First-principles data

r2SCAN+D3(BJ) run on silicon dioxide, (10-10) thin film, about 7 Å thick, with S for the outermost O finished: ionization energy = 6.91 eV
PBE+D3 run on 1T-SnSe2 (P-3m1), sheet, 2 layers finished: ionization energy = 6.21 eV
HSE06 run on ScInAl2N4 (scandium indium aluminum nitride) (P3m1), (11-20) surface, 8.3 Å film finished: ionization energy = 5.34 eV
PBEsol run on Pb2SSe (R-3m), (10-10) surface, 4.9 Å film finished: ionization energy = 4.75 eV
HSE06@PBE run on PbSn3O4 (Amm2), sheet, 1 layer (remark: doubtful) finished: ionization energy = 5.28 eV
PBE run on ScInN2 (P4/mmm), (110) surface, 9.2 Å film finished: ionization energy = 3.87 eV
PBEsol run on BiSnSbTe4, two-dimensional (2D) nanosheet finished: ionization energy = 5.14 eV
PBE run on gallium(III) nitride, (10-10) surface, 5.6 Å film finished: ionization energy = 5.70 eV; vs measured: GaN (P63mc): ionisation energy = 7.5 eV (p-type; sum of electron affinity and band gap)
HSE06@PBE run on hexagonal diamond (carbon), (0001) surface, 12.5 Å film, hydrogen-capped finished: ionization energy = 3.70 eV
PBE+D3(BJ) run on AuGaTe2 (gold gallium telluride) (P3m1), (11-20) surface, 8.8 Å film finished: ionization energy = 5.00 eV
PBE run on TiO2 (P3121), (10-11) surface, 7.8 Å film finished: ionization energy = 7.87 eV; vs measured: TiO2 (anatase, I41/amd): ionisation energy = 7.3 eV (valence band maximum relative to vacuum)
LDA run on α-germanium monoselenide (Pnma), two-dimensional (2D) nanosheet, 3 layers finished: ionization energy = 4.67 eV; vs measured: GeSe (orthorhombic (GeS-type, Pnma)): ionisation energy = 5.47 eV (photoemission)
rSCAN run on wurtzite cadmium selenide (P6_3mc), (10-10) surface, 3.7 Å film finished: ionization energy = 5.83 eV; vs measured: CdSe (P63mc): ionisation energy = 6.62 eV (photoemission)
rVV10 run on GeSb2SeTe3 (R3m), sheet, 1 layer (remark: doubtful) finished: ionization energy = 5.88 eV
PBE0@PBE run on CdTeMoO6 (P-42_1m), two-dimensional (2D) nanosheet, 1 layer finished: ionization energy = 9.32 eV
PBEsol run on Sn2SiGe3 (P3m1), (11-20) surface, 4.2 Å film, hydrogen-capped finished: ionization energy = 4.92 eV